Computed values

beryllium telluride (BeTe) [#216], +1% axial strain in the [111] direction | TASK | hole conductivity effective mass (directional harmonic mean) 0.287 m_e
YMg [#221], lattice parameters set to YZn values | PBEsol | mean NN distance 3.050 angstrom | mean bond length between the Mg site and its 8 nearest neighbours 3.050 angstrom
cubic mercuric fluoride, external pressure of 6 GPa | TPSS | average electron effective mass 0.30 m_e
B2 BePd [#221] | MS2 | electronic density of states near the Fermi level (within about 0.2 eV) 0.388 states/eV per atom | mean Fermi velocity ⟨v$_{F}$⟩ 5.971 10⁵ m/s
NaCl-type yttrium monosulfide, biaxial ε$_{∥}$ = -1.6%, (001) plane | PBEsol | electronic density of states near the Fermi level (within about 0.2 eV) 0.418 states/eV per atom | mean Fermi velocity ⟨v$_{F}$⟩ 9.215 10⁵ m/s | orientationally averaged unscreened plasma frequency 7.146 eV | unscreened plasma energy in the basal plane 7.203 eV | intraband plasma frequency ω$_{p}$ (E ∥ c) 7.031 eV | direction-averaged ρλ 9.479 10⁻¹⁶ Ω m²
delafossite CuAlO2 [R-3m] | vdW-DF | volume 11 Å³/atom [experimental value: volume = 10.04 Å³/atom (diffraction)]
GaB2P3 [P3m1] | PBEsol | volume 14 Å³/atom
Sc$_{3}$AlN$_{4}$ [#139], biaxial ε$_{∥}$ = +0.5%, (001) plane | PBEsol | c$_{33}$ 439.2 GPa | c$_{44}$ 180.0 GPa | E$_{strain}$ 0.623 meV atom⁻¹ | avg. in-plane stress (+ = tension) 2.137 GPa | Poisson's ratio from the Hill-averaged bulk and shear moduli 0.196 | longitudinal acoustic velocity (polycrystalline average) 10.04 km s⁻¹
AlPb$_{3}$ [#221] | PBEsol (remark: doubtful) | Debye characteristic temperature from elastic data 107.5 K
Ga$_{2}$SbN [#115] | PBEsol | calculated band gap E$_{g}$ 0.0 eV
LiZnP [F-43m], -0.5% uniaxial strain along [001] | PET-MAD-S 1.6 (machine-learned potential) | E$_{strain}$ 0.149 meV atom⁻¹ | tension-positive uniaxial stress -0.601 GPa
GaAl$_{3}$N$_{4}$ [#115], +1% axial strain in the [001] direction | PET-OMAD-S (machine-learned potential) | volume 11 Å³/atom
marcasite-type iron diphosphide [#58] | PBEsol | calculated smallest valence-to-conduction band gap at the same k-point 0.663 eV
TiAl [P-6m2], 1 + 1 superlattice | r2SCAN | electronic density of states near the Fermi level (within about 0.4 eV) 0.785 states/eV per atom | spin polarization ratio near the Fermi energy -24.27 % | maximum spin magnetic moment on a single atom 0.474 μ_B
Cd3STe2 [I-4m2] | PBEsol | c$_{33}$ 56.49 GPa | c$_{44}$ 19.68 GPa | Poisson's ratio from the Hill-averaged bulk and shear moduli 0.359 | longitudinal acoustic velocity (polycrystalline average) 3.446 km s⁻¹ | transverse sound velocity v$_{t}$ of the polycrystalline aggregate 1.618 km s⁻¹ | Debye characteristic temperature from elastic data 172.9 K
MgZnO$_{2}$ [#115], biaxial ε$_{∥}$ = -1.6%, (100) plane | PBEsol | average electron effective mass 0.26 m_e
cadmium telluride (CdTe), +1.5% axial strain in the [001] direction | PBEsol | average electron effective mass 0.05 m_e [experimental value: unstrained CdTe (zincblende, F-43m): electron mass = 0.1 m_e]
CaMg$_{2}$As$_{2}$ [#164] | r2SCAN+D4 | calculated smallest valence-to-conduction band gap at the same k-point 2.379 eV
gallium antimonide (GaSb), external pressure of 4 GPa | MS2 | average electron effective mass 0.13 m_e [experimental value: GaSb (F-43m) at ambient pressure: electron mass = 0.042 m_e (averaged)]
Pt$_{3}$Ni$_{2}$ [#164] | PBE | electronic density of states near the Fermi level (within about 0.2 eV) 1.957 states/eV per atom
SrAlGeH [#156], biaxial ε$_{∥}$ = +2%, (0001) plane | PBEsol | calculated band gap E$_{g}$ 0.4 eV
HfWVC$_{2}$ [#160] | PBEsol | basal-plane ρλ 15.38 10⁻¹⁶ Ω m² | ρλ along the c-axis 15.50 10⁻¹⁶ Ω m² | Poisson's ratio from the Hill-averaged bulk and shear moduli 0.246 | longitudinal acoustic velocity (polycrystalline average) 6.115 km s⁻¹ | transverse sound velocity v$_{t}$ of the polycrystalline aggregate 3.550 km s⁻¹ | Debye characteristic temperature from elastic data 515.2 K
MoV$_{2}$ [#227] | PBEsol | ρ(300 K) 20 uOhm cm
strontium sulfide (SrS) [#225], lattice parameters set to BaS values | optB88-vdW | hole conductivity effective mass (directional harmonic mean) 0.579 m_e